DFT results

Q: What does evGW0@r2SCAN give for Ga2Al3PAs4 (Imm2, #44) (lattice fixed to that of In2Al3PAs4)?
A: The computed direct gap Eg,dir is 1.815 eV.

Q: What does DFT (PBEsol) give for Ge2Nb2O7 (C2/m, #12)?
A: The computed direct gap Eg,dir is 1.846 eV.

Task: estimate the HSE06+D3(BJ) result for C5H5F3GaN (P21/c, #14).
Answer: computed direct gap Eg,dir 4.788 eV, polycrystalline shear modulus in the Voigt-Reuss-Hill approximation 4.04 GPa, E_Hill 10.92 GPa and ν (Hill average) 0.351

Task: estimate the hybrid DFT (HSE06) result for Sc2Se2Te (Immm, #71) (biaxially strained by +1% in the (001) plane, cell otherwise fixed).
Answer: computed direct gap Eg,dir 2.121 eV, hole effective mass (harmonic mean over directions) 0.258 m_e, strain energy 2.303 meV per atom and average in-plane stress (σxx + σyy)/2 (tensile > 0) 1.339 GPa

Q: What does DFT (r2SCAN) give for Cs4ZnCdSb2H2 (Pm) (-1% uniaxial strain along [001])?
A: The computed direct gap Eg,dir is 1.614 eV.

Task: estimate the GW (G0W0@PBE) result for La2AlGaO6 (R-3, #148).
Answer: computed direct gap Eg,dir 6.560 eV and median of the optical transition energies 11.30 eV

Q: What does hybrid DFT (HSE06) give for Al8P5Sb3 (Amm2)?
A: The computed direct gap Eg,dir is 1.349 eV, the hole effective mass (harmonic mean over directions) is 0.353 m_e, the polycrystalline shear modulus in the Voigt-Reuss-Hill approximation is 42.35 GPa, the E_Hill is 106.9 GPa, the ν (Hill average) is 0.262 and the empirically predicted hardness HV is 6.395 GPa.

Q: What does evGW0@r2SCAN give for 2H-YCuO2 (P63/mmc, #194) (+2.4% equibiaxial strain in (10-10))?
A: The computed direct gap Eg,dir is 3.987 eV.

Task: estimate the HSEsol result for RbKNaAs (P63mc, #186).
Answer: computed direct gap Eg,dir 0.643 eV and median of the optical transition energies 3.218 eV

Q: What does r2SCAN+D3(BJ) give for HfZrTiSe6 (Cm, #8) (uniaxial ε_[100] = +2%, ε⊥ = 0)?
A: The computed direct gap Eg,dir is 0.414 eV.

Task: estimate the hybrid DFT (HSE06) result for Ag2HgSiS3Te (Cm, #8).
Answer: computed direct gap Eg,dir 1.394 eV

Q: What does hybrid DFT (HSE06) give for Ba2Zn2PSbO (Cm, #8)?
A: The computed direct gap Eg,dir is 1.067 eV and the hole effective mass (harmonic mean over directions) is 0.281 m_e.

Task: estimate the hybrid DFT (HSE06) result for Au2CdGeS4 (Pmn21) (-1.6% biaxial strain in the (100) plane).
Answer: computed direct gap Eg,dir 2.275 eV

Task: estimate the vdW-DF-C09 result for α-quartz SiO2 (P3221, #154).
Answer: computed direct gap Eg,dir 6.324 eV
Experiment gives SiO2 (P42/mnm) an optical gap of 8.75 eV (single crystal, 290 K, optical absorption threshold).

Task: estimate the hybrid DFT (HSE06) result for Ag2SbScSe4 (Ama2, #40).
Answer: computed direct gap Eg,dir 1.132 eV

Task: estimate the DFT (r2SCAN) result for wolframite InTaO4 (P2/c) (-2% biaxial strain in the (010) plane).
Answer: computed direct gap Eg,dir 4.502 eV

Q: What does hybrid DFT (HSE06) give for In2Al6Sb5As3 (P3m1, #156) (-1.5% equibiaxial strain in (0001)) (remark: doubtful: the run may have ended in a false, metastable or unconverged electronic or spin state)?
A: The computed direct gap Eg,dir is 0.330 eV and the median of the optical transition energies is 4.319 eV.

Task: estimate the hybrid DFT (HSE06) result for RbKLiP (P63mc, #186).
Answer: computed direct gap Eg,dir 0.770 eV

Task: estimate the HSEsol result for AgLi2IrH6 (P-3m1, #164) (biaxially strained by +1% in the (0001) plane, cell otherwise fixed).
Answer: computed direct gap Eg,dir 3.721 eV

Q: What does HSE06+D3 give for ZrMo2O8 (P-3m1, #164) ([1-100] axis strained uniaxially by +2%)?
A: The computed direct gap Eg,dir is 4.763 eV, the strain energy is 1.849 meV per atom and the uniaxial stress σ (positive in tension) is 1.734 GPa.

Q: What does rSCAN give for MgAgAs-type TiPtGe?
A: The computed direct gap Eg,dir is 1.947 eV.

Task: estimate the HSEsol result for K2PdF3I (Amm2, #38).
Answer: computed direct gap Eg,dir 1.667 eV

Task: estimate the GW (G0W0@r2SCAN) result for Rb6H4ClF (C2/m).
Answer: computed direct gap Eg,dir 5.795 eV

Task: estimate the DD-r2SCANH result for YOBr (R-3m, #166).
Answer: computed direct gap Eg,dir 6.419 eV